First-principles data

Q: What does GGA-PBEsol give for magnesium zinc oxide (MgZn₅O₆) (space group P31m)?
A: The volume per atom is 11.8 Å^3/atom.

Task: estimate the r2SCAN+SOC result for rubidium mercury phosphide (Rb₄HgP₂) (space group R3̄m).
Answer: volume per atom 40.1 Å^3/atom

Q: What does SCAN give for intermetallic TiV₄Mo₃ (space group P4/mmm)?
A: The volume per atom is 14.4 Å^3/atom.

When WB (I41/amd) is measured, the volume is 10.27 Å³/atom (diffraction).
Q: What does r2SCAN-L give for beta-tungsten monoboride?
A: The volume per atom is 10.4 Å^3/atom.

Q: What does r²SCAN give for cesium potassium gold chloride (CsK₃AuCl₃) (space group Pm3̄m) (biaxially strained by -3% in the (111) plane)?
A: The volume per atom is 35.4 Å^3/atom.

Q: What does r2SCAN+SOC give for lithium platinum hydride (LiPtH) (space group P4/mmm)?
A: The volume per atom is 10.2 Å^3/atom.

Q: What does rev-vdW-DF2 give for Ta5Mo (space group Cmmm)?
A: The volume per atom is 17.5 Å^3/atom.

Task: estimate the r2SCAN+D3(BJ) result for Ti₂SnS₅Se (space group P3m1).
Answer: volume per atom 21.0 Å^3/atom

Measurements on PbO (P4/nmm) find a volume of 19.84 Å³/atom (diffraction).
Task: estimate the r2SCAN+rVV10 result for lead(II) oxide (PbO) (space group Pnma).
Answer: volume per atom 18.8 Å^3/atom

Task: estimate the PET-OMat-S (machine-learned potential) result for In₄P₃As (space group P3m1).
Answer: volume per atom 27.2 Å^3/atom

Q: What does r2SCAN+D3(BJ) give for LuNbO4 (space group Cmcm)?
A: The volume per atom is 15.3 Å^3/atom.

As measured, ZnWO4 (P2/c) has a volume of 11.07 Å³/atom (293 K, diffraction).
Q: What does GGA-PBEsol give for zinc tungstate (ZnWO₄) (space group I4₁/a)?
A: The volume per atom is 10.9 Å^3/atom.

Task: estimate the BEEF-vdW result for InAl2AsSb2 (space group P3m1).
Answer: volume per atom 30.3 Å^3/atom

Task: estimate the LDA result for LiBaAs (space group P63/mmc).
Answer: volume per atom 25.7 Å^3/atom

Q: What does GGA-PBEsol give for intermetallic TaRu₂ (space group Cmmm)?
A: The volume per atom is 14.7 Å^3/atom.

Q: What does r²SCAN give for tin cadmium telluride (SnCd₃Te₄) (space group I4̄2m)?
A: The volume per atom is 37.9 Å^3/atom.

Q: What does GGA-PBEsol give for Rb₆Te₂SeS (space group P3)?
A: The volume per atom is 39.8 Å^3/atom.

Experimentally, Ti2Sn (P63/mmc) at ambient pressure has a volume of 17.81 Å³/atom (diffraction).
Q: What does r2SCAN+SOC give for intermetallic Ti₂Sn (space group P6₃/mmc) (under 4 GPa pressure)?
A: The volume per atom is 17.6 Å^3/atom.

Q: What does LDA give for B₄PBiSb₂ (space group R3m)?
A: The volume per atom is 16.7 Å^3/atom.

Task: estimate the PET-MAD-S 1.6 (machine-learned potential) result for intermetallic SrPt₃Tl₂ (space group P6/mmm).
Answer: volume per atom 21.8 Å^3/atom

Task: estimate the HSE result for copper aluminum fluoride (CuAlF₄) (space group I4̄) (remark: doubtful: it relaxed to a cell whose proportions differ from the given one's by over 8%).
Answer: volume per atom 24.3 Å^3/atom

Q: What does r²SCAN give for ZrPtGa (space group P63/mmc) (+1.5% uniaxial strain along [11-20])?
A: The volume per atom is 17.3 Å^3/atom.

Task: estimate the GGA-PBEsol result for intermetallic Pt₂CdGa (space group P4/mmm).
Answer: volume per atom 15.6 Å^3/atom

Task: estimate the GGA-PBEsol result for rubidium scandium telluride (RbScTe₂) (space group R3̄m) (ε_[11̄00] = -1%, uniaxial).
Answer: volume per atom 32.7 Å^3/atom

Task: estimate the r²SCAN result for intermetallic Mn₂FeCoNi₈ (space group Fmmm) (remark: not the ground state).
Answer: volume per atom 11.2 Å^3/atom

Q: What does SevenNet-l3i5 (machine-learned potential) give for MnFe7 (space group Fm-3m)?
A: The volume per atom is 10.8 Å^3/atom.

Experimentally, CdTe (F-43m) has a volume of 34.01 Å³/atom (diffraction).
Q: What does r²SCAN give for CdTe (space group P3m1)?
A: The volume per atom is 35.3 Å^3/atom.

Task: estimate the SevenNet-0 (machine-learned potential) result for Al₅Sb₃As₂ (space group Cm) (biaxially strained by +0.75% in the (001) plane).
Answer: volume per atom 27.4 Å^3/atom

Q: What does MS1 give for Ba₂CaZn₃O₃S₃ (space group R3) (biaxially strained by -4.5% in the (0001) plane)?
A: The volume per atom is 19.1 Å^3/atom.

Task: estimate the PET-MAD-S 1.6 (machine-learned potential) result for BeHF (space group I2₁2₁2₁).
Answer: volume per atom 10.5 Å^3/atom

Task: estimate the GGA-PBEsol result for zirconium silicide (Zr₃Si) (space group Pm3̄n).
Answer: volume per atom 19.4 Å^3/atom

Task: estimate the HSEsol result for PTe (space group I4/mmm).
Answer: volume per atom 24.2 Å^3/atom